Calculated properties

* CoPdRu<sub>2</sub>Si<sub>8</sub> in #160: PET-OMat-S (machine-learned potential) elastic modulus C<sub>44</sub> 55.09 GPa
* AlGaNSb in #187: GGA-PBEsol mean density of states in a window of roughly ±0.2 eV centred on E<sub>F</sub> 0.503 states/eV per atom, average band velocity magnitude at E<sub>F</sub> 3.752 10⁵ m/s
* galena (lead monosulfide) in #225: r²SCAN V/N 26.6 A^3/atom; vs measured: volume 25.98 Å³/atom (200 K, diffraction)
* CSi<sub>7</sub> in #8, ε<sub>biax</sub> = -0.75% in the (001) plane: Tersoff (force field) strain energy 1.096 meV/atom, half-trace of the in-plane stress tensor (compression negative) -1.375 GPa
* InAlAsCl in R3m: rev-vdW-DF2 calculated density 3.614 g/cm^3, mean nearest-neighbor separation 2.607 Å, unit-cell parameter a 4.050 Å, unit-cell edge length c 24.48 Å, avg. NN distance at the Al site (3 neighbors) 2.406 Å
* HNiO<sub>2</sub> in #63, same cell size and shape as HFeO<sub>2</sub>: LDA mean nearest-neighbor separation 1.539 Å, avg. NN distance at the Ni site (6 neighbors) 1.888 Å
* N<sub>5</sub>Nb<sub>3</sub>Ta<sub>2</sub> in #71: GGA-PBEsol V/N 10.5 A^3/atom
* SiSn in #119: GGA-PBEsol mean density of states in a window of roughly ±0.2 eV centred on E<sub>F</sub> 0.401 states/eV per atom, average band velocity magnitude at E<sub>F</sub> 12.58 10⁵ m/s
* Cd<sub>3</sub>Ni<sub>3</sub>Te<sub>4</sub> in #6, ε<sub>biax</sub> = -0.8% in the (010) plane: GGA-PBEsol first-shell Cd bond distance (max.) 3.530 Å, lattice strain perpendicular to the (010) planes 0.589 %
* MgO<sub>3</sub>Zn<sub>2</sub> in #146, under 10 GPa: GGA-PBEsol frequency of the lowest Γ-point optical mode (negative values denote imaginary frequencies) 97.22 cm^-1, ⟨ε<sub>∞</sub>⟩ 4.013, direction-averaged n(0) 2.003
* CdCl2 in P-3m1: LDA total energy with respect to the R-3m structure -9.92 meV/atom
* cubic barium zirconium oxide: r²SCAN V/N 15.0 A^3/atom; vs measured: volume 14.73 Å³/atom (diffraction)